Simulation summary

DFT (PBE) gives Ba2Cl2N2Si (#12) a volume of 27 Å³ per atom.
DFT (PBE) gives Ge6PbSi5 (#5) a volume of 24 Å³ per atom.
GFN1-xTB (tight binding) gives bismuth selenide (#62) (under an applied pressure of 6 GPa) a volume of 23 Å³ per atom. Experiment gives Bi2Se3 (Pnma) at ambient pressure a volume of 28.11 Å³/atom (diffraction).
PBE+U predicts that CsF6NiY (#74) has a volume of 19 Å³ per atom.
DFT (PBE) predicts that Ho7Ni4In13 (P4/m) has a volume of 23 Å³ per atom.
DFT (PBE) predicts that cesium hexafluoroarsenate (#148) has a volume of 19 Å³ per atom.
PET-OMat-S (machine-learned potential) predicts that CoCu2Ni2 (#160) (under an applied pressure of 15 GPa) has a volume of 10 Å³ per atom.
DFT (LDA) predicts that B2CS (R3m) (at 3 GPa) has a volume of 9 Å³ per atom.